RPBE predicts that Tc2Al (I4/mmm) (-0.75% uniaxial deformation along [001]) has a density of electronic states g(E) within roughly 0.2 eV on either side of the Fermi level of 0.545 states/eV per atom and a Fermi velocity averaged over the Fermi surface of 4.354 10⁵ m/s.
GGA-PBE gives BaCdSnH2 (P3m1) a density of electronic states g(E) within roughly 0.2 eV on either side of the Fermi level of 0.035 states/eV per atom.
GGA-PBE predicts that ordered PdGe0.5Si0.5 (P21) has a density of electronic states g(E) within roughly 0.2 eV on either side of the Fermi level of 0.296 states/eV per atom.
WC predicts that CoPt2NiSi2 (R3m) (at a pressure of 3 GPa) has a density of electronic states g(E) within roughly 0.2 eV on either side of the Fermi level of 0.646 states/eV per atom.
LAK predicts that TaSiC2 (P-4m2) has a density of electronic states g(E) within roughly 0.2 eV on either side of the Fermi level of 0.513 states/eV per atom and a Fermi velocity averaged over the Fermi surface of 4.121 10⁵ m/s.
RPBE gives TaAg (Cmmm) a density of electronic states g(E) within roughly 0.2 eV on either side of the Fermi level of 0.708 states/eV per atom and a Fermi velocity averaged over the Fermi surface of 5.457 10⁵ m/s.
r²SCAN gives Ti4CAs (I-4m2) a density of electronic states g(E) within roughly 0.2 eV on either side of the Fermi level of 0.855 states/eV per atom.
DFT-LDA predicts that PdPt2Ni2 (Imm2) has a density of electronic states g(E) within roughly 0.2 eV on either side of the Fermi level of 1.825 states/eV per atom, a spin polarization near the Fermi level of -37.99 % and a largest local spin magnetic moment μ_spin of 0.678 μB.
vdW-DF predicts that NiCoB2 (P21/m) has a density of electronic states g(E) within roughly 0.2 eV on either side of the Fermi level of 0.497 states/eV per atom.
PBE+D3(BJ) predicts that InBSb2 (P3m1) (+0.8% (11-20) biaxial strain) has a density of electronic states g(E) within roughly 0.2 eV on either side of the Fermi level of 0.255 states/eV per atom and a Fermi velocity averaged over the Fermi surface of 4.844 10⁵ m/s.
rVV10 gives ordered HfTa0.5Nb0.5N2 (Pmm2) a density of electronic states g(E) within roughly 0.2 eV on either side of the Fermi level of 0.309 states/eV per atom.
GGA-PBEsol predicts that TiTa3 (R-3m) has a density of electronic states g(E) within roughly 0.2 eV on either side of the Fermi level of 1.563 states/eV per atom, a Fermi velocity averaged over the Fermi surface of 4.000 10⁵ m/s, an unscreened plasma energy averaged over polarisation directions of 7.044 eV, an ωp (basal plane) of 6.993 eV, an unscreened plasma frequency along c of 7.145 eV and an orientationally averaged ρλ figure of merit of 4.884 10⁻¹⁶ Ω m².
GGA-PBEsol gives Ni3CuIn2 (P-6m2) (at a pressure of 12 GPa) a density of electronic states g(E) within roughly 0.2 eV on either side of the Fermi level of 0.485 states/eV per atom.
DFT-LDA predicts that ordered Ba0.5Sr0.5RuO3 (Fm-3m) has a density of electronic states g(E) within roughly 0.2 eV on either side of the Fermi level of 0.787 states/eV per atom, a spin polarization near the Fermi level of 7.35 % and a largest local spin magnetic moment μ_spin of 0.586 μB.
GGA-PBEsol gives Ru2NiSi6 (Immm) (lattice parameters set to Co2NiSi6 values) a density of electronic states g(E) within roughly 0.2 eV on either side of the Fermi level of 0.296 states/eV per atom.
optB88-vdW gives TiMoN2 (P-6m2) a density of electronic states g(E) within roughly 0.2 eV on either side of the Fermi level of 0.456 states/eV per atom and a Fermi velocity averaged over the Fermi surface of 4.016 10⁵ m/s.
revPBE predicts that LaMn2Si2 (I4/mmm) (-3% (001) biaxial strain) has a density of electronic states g(E) within roughly 0.2 eV on either side of the Fermi level of 0.588 states/eV per atom, a spin polarization near the Fermi level of 10.08 % and a largest local spin magnetic moment μ_spin of 1.808 μB. Experiment gives unstrained LaMn2Si2 (I4/mmm) an ordered moment of 2.74 μB (for Mn, 4.2 K, neutron powder diffraction).
PW91 gives W2CoAl5 (P4/mmm) (+1% uniaxial deformation along [100]) a density of electronic states g(E) within roughly 0.2 eV on either side of the Fermi level of 0.413 states/eV per atom, a spin polarization near the Fermi level of -53.78 %, a largest local spin magnetic moment μ_spin of 1.243 μB, a ΔE vs. the undeformed cell of 0.679 meV/atom and a σ_uniaxial (tensile > 0) of 1.501 GPa.
GGA-PBE predicts that CdPt3 (Pm-3m) (lattice parameters set to MnPt3 values) has a density of electronic states g(E) within roughly 0.2 eV on either side of the Fermi level of 0.851 states/eV per atom, a Fermi velocity averaged over the Fermi surface of 4.611 10⁵ m/s, a Hill-averaged shear modulus GH of 80.47 GPa, a Young's modulus (Voigt–Reuss–Hill average) of 221.5 GPa, an elastic constant C12 of 266.6 GPa and an elastic constant C44 of 114.5 GPa.
GGA-PBE gives VNbC2 (R-3m) (on the lattice of TaNbC2) a density of electronic states g(E) within roughly 0.2 eV on either side of the Fermi level of 0.532 states/eV per atom and a Fermi velocity averaged over the Fermi surface of 4.147 10⁵ m/s.
GGA-PBE predicts that tantalum(III) nitride (P63/mmc) has a density of electronic states g(E) within roughly 0.2 eV on either side of the Fermi level of 0.251 states/eV per atom.
GGA-PBEsol gives a freestanding sheet of ordered W0.5Mo0.5Te2 a density of electronic states g(E) within roughly 0.2 eV on either side of the Fermi level of 0.188 states/eV per atom.
GGA-PBEsol gives ordered Mg0.75Cd0.25 (Pm-3m) (under uniaxial strain of +2.4% in the [001] direction, other dimensions fixed) a density of electronic states g(E) within roughly 0.2 eV on either side of the Fermi level of 0.417 states/eV per atom, a Fermi velocity averaged over the Fermi surface of 10.38 10⁵ m/s, a ΔE vs. the undeformed cell of 2.521 meV/atom and a σ_uniaxial (tensile > 0) of 1.397 GPa.
RPBE gives TiWNiCu (P4mm) a density of electronic states g(E) within roughly 0.2 eV on either side of the Fermi level of 0.788 states/eV per atom and a Fermi velocity averaged over the Fermi surface of 2.436 10⁵ m/s.
GGA-PBEsol predicts that ordered TiSi0.75Ge0.25 (Fmmm) (-2.4% uniaxial deformation along [001]) has a density of electronic states g(E) within roughly 0.2 eV on either side of the Fermi level of 0.571 states/eV per atom, a ΔE vs. the undeformed cell of 2.353 meV/atom and a σ_uniaxial (tensile > 0) of -2.074 GPa.
PBEsol+SOC predicts that nickel disilicide (Fm-3m) has a density of electronic states g(E) within roughly 0.2 eV on either side of the Fermi level of 0.297 states/eV per atom and a Fermi velocity averaged over the Fermi surface of 6.530 10⁵ m/s.
DFT-LDA predicts that ordered TiS1.5Se0.5 (P3m1) has a density of electronic states g(E) within roughly 0.2 eV on either side of the Fermi level of 0.225 states/eV per atom, a Hill-averaged shear modulus GH of 35.94 GPa, a Young's modulus (Voigt–Reuss–Hill average) of 87.18 GPa, an elastic constant C11 of 153.4 GPa, an elastic constant C12 of 33.25 GPa and an elastic constant C13 of 17.10 GPa.
r²SCAN+SOC predicts that MoW2N3 (I4/mmm) has a density of electronic states g(E) within roughly 0.2 eV on either side of the Fermi level of 0.296 states/eV per atom.
PW91 gives FeAlNP (P3m1) (remark: not the ground state) a density of electronic states g(E) within roughly 0.2 eV on either side of the Fermi level of 0.731 states/eV per atom, a Fermi velocity averaged over the Fermi surface of 2.664 10⁵ m/s, a spin polarization near the Fermi level of -31.31 % and a largest local spin magnetic moment μ_spin of 3.083 μB.
BLYP predicts that CsCl-type TiCu (CsCl-type before relaxation) has a density of electronic states g(E) within roughly 0.2 eV on either side of the Fermi level of 1.882 states/eV per atom and a Fermi velocity averaged over the Fermi surface of 1.958 10⁵ m/s.
DFT-LDA predicts that IrNiGe (P63/mmc) has a density of electronic states g(E) within roughly 0.2 eV on either side of the Fermi level of 0.513 states/eV per atom.
DFT-LDA gives VHI (P63/mmc) (at 2 GPa) a density of electronic states g(E) within roughly 0.2 eV on either side of the Fermi level of 1.175 states/eV per atom, a spin polarization near the Fermi level of 100 % and a largest local spin magnetic moment μ_spin of 2.525 μB.